Calculated properties

formula & symmetry & measured & theory & result \\
\hline
(112) LaThGeSi3 surface & Imm2 & - & RPBE & DFT-RPBE adsorption energy E_ad of molecularly adsorbed N2 -0.12 eV \\
ThCo5P3H & Cmcm & - & DFT-r2SCAN & magnetic moment 0.0 μB per atom \\
α-zinc molybdate & - & density 4.34 g/cm³ & DFT-r2SCAN & crystallographic density D_x 4.34 g/cc; energy relative to competing phases -24 meV per atom; atomization energy per atom 5.06 eV/atom \\
AuInO2 & C2/m & - & DFT-r2SCAN & E_f -1.2 eV/atom \\
Gd4Lu2Al9SiO23N & C2 & - & DFT-HSE06 & calculated bandgap 4.4 eV \\
Y2SiO5 & P21/c & Y2SiO5 (C2/c): optical gap 6.69 eV (8 K) & DFT-HSE06 & calculated direct gap E_g^dir 6.70 eV \\
La2YMgO5Cl & Pcca & - & DFT-HSE06 & calculated direct gap E_g^dir 4.93 eV \\
Cd4S7 & R3 & - & G0W0 with spin-orbit coupling & calculated bandgap 2.4 eV \\